DFT results

Calculations on scheelite-type lutetium orthovanadate [I4$_1$/a] with r²SCAN yield a cell parameter a of 4.970 angstrom, a lattice parameter c of 10.99 angstrom, a mass per unit volume of 7.093 g/cm^3, a mean distance to the closest neighbouring atom of 1.820 angstrom, a shortest V nearest-neighbour distance of 1.724 angstrom and a longest V–neighbour distance in the first coordination sphere of 1.724 angstrom. Measurements on LuVO4 (zircon-type, I41/amd) find a density of 6.266 g/cm³ (single crystal, 296 K, X-ray density, single-crystal X-ray diffraction).
With r²SCAN, we obtain for tetragonal sodium bromide [P4$_2$/mnm] (remark: doubtful: two programs disagree under PBEsol) a cell parameter a of 7.751 angstrom and a lattice parameter c of 4.829 angstrom.
Calculations on tetragonal Ag$_2$MgSiS$_4$ [I-4] with r²SCAN yield a cell parameter a of 5.711 angstrom, a lattice parameter c of 10.63 angstrom, a mass per unit volume of 3.798 g/cm^3 and a mean distance to the closest neighbouring atom of 2.282 angstrom.
With r²SCAN, we obtain for trigonal Al$_2$GaIn$_3$N$_6$ [P3m1] a cell parameter a of 3.327 angstrom, a lattice parameter c of 16.41 angstrom, a mass per unit volume of 5.831 g/cm^3 and a mean distance to the closest neighbouring atom of 1.976 angstrom.
With r²SCAN, we obtain for orthorhombic TlAl$_2$Ir$_3$Mn$_3$Ta$_3$ [Imm2] (biaxial ε$_∥$ = -2.25%, (001) plane) a cell parameter a of 4.253 angstrom, a cell length b of 12.76 angstrom, a lattice parameter c of 6.327 angstrom, a mass per unit volume of 14.92 g/cm^3, a mean distance to the closest neighbouring atom of 2.591 angstrom and a shortest Al nearest-neighbour distance of 2.591 angstrom.
Calculations on hexagonal-diamond germanium [P6$_3$/mmc] (biaxial ε$_∥$ = +1.6%, (0001) plane) with r²SCAN yield a cell parameter a of 4.059 angstrom, a lattice parameter c of 6.569 angstrom, a mass per unit volume of 5.147 g/cm^3, a mean distance to the closest neighbouring atom of 2.473 angstrom, a shortest Ge nearest-neighbour distance of 2.473 angstrom and a longest Ge–neighbour distance in the first coordination sphere of 2.480 angstrom. In experiments on Ge (P63/mmc), a = 3.986, c = 6.577 Å (nanostructure, synchrotron X-ray diffraction). In experiments on unstrained Ge (α, Fd-3m), the density is 5.32 g/cm³.
Calculations on rhombohedral zinc silicon nitride [R3m] (at a pressure of 15 GPa) with r2SCAN+D3(BJ) yield a cell parameter a of 2.976 angstrom, a lattice parameter c of 15.19 angstrom, a mass per unit volume of 5.197 g/cm^3, a mean distance to the closest neighbouring atom of 1.741 angstrom, a shortest N nearest-neighbour distance of 1.620 angstrom and a longest N–neighbour distance in the first coordination sphere of 2.015 angstrom.
With r²SCAN, we obtain for orthorhombic Ba$_2$Sb$_2$O$_7$ [Imma] a cell parameter a of 7.689 angstrom, a cell length b of 10.62 angstrom, a lattice parameter c of 7.989 angstrom, a mass per unit volume of 6.417 g/cm^3, a mean distance to the closest neighbouring atom of 2.082 angstrom and an average distance from Sb to its 6 nearest neighbors of 2.018 angstrom.
Calculations on trigonal Sn$_2$Ge$_9$Si [P3m1] with r²SCAN yield a cell parameter a of 4.109 angstrom, a lattice parameter c of 20.16 angstrom, a mass per unit volume of 5.179 g/cm^3 and a mean distance to the closest neighbouring atom of 2.472 angstrom.
With r²SCAN, we obtain for cubic NbAlPb$_2$O$_6$ [Fm-3m] a cell parameter a of 7.847 angstrom, a mass per unit volume of 8.665 g/cm^3 and a mean distance to the closest neighbouring atom of 2.104 angstrom.
With PBEsol, we obtain for tetragonal AuPdZr$_2$ [P4/mmm] a cell parameter a of 4.276 angstrom, a lattice parameter c of 3.998 angstrom, a mass per unit volume of 11.04 g/cm^3 and a mean distance to the closest neighbouring atom of 2.927 angstrom.
With HSE06, we obtain for orthorhombic lithium cyanide [Pnma] a cell parameter a of 8.600 angstrom, a cell length b of 3.687 angstrom, a mass per unit volume of 1.019 g/cm^3 and a mean distance to the closest neighbouring atom of 1.461 angstrom. As measured, it has a = 8.73, b = 3.73, c = 6.52 Å (diffraction, on the paper's own axes) and a density of 1.025 g/cm³ (orthorhombic).
With r²SCAN, we obtain for wurtzite boron phosphide (uniaxial strain ε = -1.6% along [11-20]) a cell parameter a of 3.180 angstrom, a lattice parameter c of 5.293 angstrom, a mass per unit volume of 3.021 g/cm^3, a mean distance to the closest neighbouring atom of 1.942 angstrom, a shortest B nearest-neighbour distance of 1.942 angstrom and a longest B–neighbour distance in the first coordination sphere of 1.977 angstrom. In the lab, unstrained BP (cubic, F-43m) shows a density of 2.97 g/cm³.
Calculations on monoclinic AlB$_3$N$_4$ [Cm] with r2SCAN+rVV10 yield a cell parameter a of 5.798 angstrom, a cell length b of 2.594 angstrom, a lattice parameter c of 9.132 angstrom, a mass per unit volume of 2.836 g/cm^3, a mean distance to the closest neighbouring atom of 1.512 angstrom and a ∠(a, c) of the conventional cell of 100.1 degrees.
Calculations on trigonal Ga$_3$InTe$_3$S [P3m1] (biaxial ε$_∥$ = +2%, (0001) plane) with r2SCAN+D3(BJ) yield a cell parameter a of 4.107 angstrom, a lattice parameter c of 16.58 angstrom, a mass per unit volume of 5.066 g/cm^3, a mean distance to the closest neighbouring atom of 2.583 angstrom, a shortest S nearest-neighbour distance of 2.580 angstrom and a longest S–neighbour distance in the first coordination sphere of 2.580 angstrom.
With r2SCAN+D3(BJ), we obtain for InAlSe3 [C2/m] (at 3 GPa) a cell parameter a of 12.82 angstrom, a cell length b of 3.812 angstrom, a lattice parameter c of 10.02 angstrom, a mass per unit volume of 5.153 g/cm^3, a mean distance to the closest neighbouring atom of 2.420 angstrom and a shortest Se nearest-neighbour distance of 2.319 angstrom.
Calculations on triclinic TlScLi$_2$S$_2$Se$_2$ [P1] (uniaxial strain ε = -2.25% along [010]) with HSE06 yield a cell parameter a of 5.925 angstrom, a cell length b of 5.749 angstrom, a lattice parameter c of 7.147 angstrom, a mass per unit volume of 4.051 g/cm^3, a mean distance to the closest neighbouring atom of 2.488 angstrom and a shortest Tl nearest-neighbour distance of 2.554 angstrom.
Calculations on monoclinic SnCdS$_2$ [C2/m] (biaxial ε$_∥$ = -1.2%, (001) plane) with r²SCAN yield a cell parameter a of 13.02 angstrom, a cell length b of 3.944 angstrom, a lattice parameter c of 7.008 angstrom, a mass per unit volume of 5.532 g/cm^3, a mean distance to the closest neighbouring atom of 2.748 angstrom and a shortest Sn nearest-neighbour distance of 2.809 angstrom.
Calculations on tetragonal PbSr$_4$TeSe$_4$ [I4/m] with r²SCAN yield a cell parameter a of 10.04 angstrom, a lattice parameter c of 6.332 angstrom, a mass per unit volume of 5.207 g/cm^3 and a mean distance to the closest neighbouring atom of 3.105 angstrom.
Calculations on alpha-molybdenum ditelluride with r2SCAN+rVV10 yield a cell parameter a of 3.542 angstrom, a lattice parameter c of 14.18 angstrom, a mass per unit volume of 7.569 g/cm^3 and a mean distance to the closest neighbouring atom of 2.721 angstrom. Measurements on it find a = 3.53, c = 13.96 Å (2H) and a density of 7.7 g/cm³ (hexagonal, 298 K).
Calculations on trigonal GaIn$_2$Sc$_3$N$_6$ [P3m1] with r²SCAN yield a cell parameter a of 3.493 angstrom, a lattice parameter c of 16.19 angstrom, a mass per unit volume of 5.031 g/cm^3, a mean distance to the closest neighbouring atom of 2.073 angstrom, a shortest In nearest-neighbour distance of 2.137 angstrom and a longest In–neighbour distance in the first coordination sphere of 2.189 angstrom.
Calculations on A15 AuZr$_3$ with PBEsol yield a cell parameter a of 5.447 angstrom, a mass per unit volume of 9.669 g/cm^3 and a mean distance to the closest neighbouring atom of 2.804 angstrom. Experimentally, it has a = 5.482 Å (A15).
With r²SCAN, we obtain for A15 IrV$_3$ (biaxial ε$_∥$ = +3.6%, (111) plane) a cell parameter a of 4.823 angstrom, a mass per unit volume of 10.24 g/cm^3, a mean distance to the closest neighbouring atom of 2.471 angstrom, a shortest V nearest-neighbour distance of 2.412 angstrom, a longest V–neighbour distance in the first coordination sphere of 3.016 angstrom and a relative change in the (111) interplanar spacing of -3.109 %. In experiments on unstrained IrV3 (Cr3Si type, Pm-3n), a = 4.785 Å.
Calculations on tetragonal Fe$_2$Pt$_5$Ni [I4/mmm] with r²SCAN yield a cell parameter a of 5.480 angstrom, a lattice parameter c of 7.557 angstrom, a mass per unit volume of 16.77 g/cm^3, a mean distance to the closest neighbouring atom of 2.706 angstrom, a shortest Ni nearest-neighbour distance of 2.706 angstrom and a longest Ni–neighbour distance in the first coordination sphere of 2.740 angstrom.